Calculations on YPaAs2 (P4/nmm) (pH: 7) with a Pourbaix diagram (r2SCAN, with tabulated energies of ions and oxides) yield a ΔG_pbx (pH 7, −0.5 V) of 1.27 eV per atom, a dissolved plus gaseous atom fraction on an O- and H-free basis (pH = 7, E = −0.5 V) of 50 % and a V(O-containing solid products)/V(parent) at pH 7, E = −0.5 V of 0.80.